compound; symmetry; experiment; functional; compression modulus [GPa]
Pt2SbTe3; P-3m1; -; LDA; 75
Co2P; Pnma; -; r²SCAN; 205
intermetallic ScRu₂Al; #225; -; r²SCAN; 180
Zr₂CSb₂; #164; -; r²SCAN; 46
intermetallic Rh₈Cu₃; #166; -; r²SCAN; 243
Mn6TiO8; Fm-3m; -; r²SCAN; 144
CmZrO₄; #227; -; r²SCAN; 209
GaAlIr₂Te₈ (gallium aluminum iridium telluride); #3; -; r2SCAN+D4; 54
Th₁₃O₁₄Te₁₂; #139; -; r2SCAN+rVV10; 78
Mg4HfO6; C2; -; r²SCAN; 140
NaLiMgZn2Sn2S8; P-4; -; r²SCAN; 42
CaZnGeO₄; #62; -; r²SCAN; 110
CaUO4; Cmmm; -; r²SCAN; 115
Y2Cu5Be2Al3; P2/m; -; r²SCAN; 112
CrB-type ScSi; #63; -; GGA-PBEsol; 109
intermetallic Nb₆AlBi; #129; -; r²SCAN; 83
intermetallic Ta₄Re; #87; -; r²SCAN; 233
La₂O₃ (lanthanum oxide); #167; La2O3 (P-3m1): bulk modulus 113 GPa (powder, high-pressure equation of state); r²SCAN; 106
intermetallic Mg₂Al₇; #162; -; r²SCAN; 74
Pt4Zn3Al; P4/mmm; -; r²SCAN; 197
V₁₄N₁₅ (vanadium nitride); #187; -; GGA-PBEsol; 357
intermetallic MgRu₈Ga₂₃; #12; -; r²SCAN; 119
ThMn6Pt21; R-3; -; r²SCAN; 216
Y₂HfTa₂Ge₄ (yttrium hafnium tantalum germanide); #14; -; r²SCAN; 134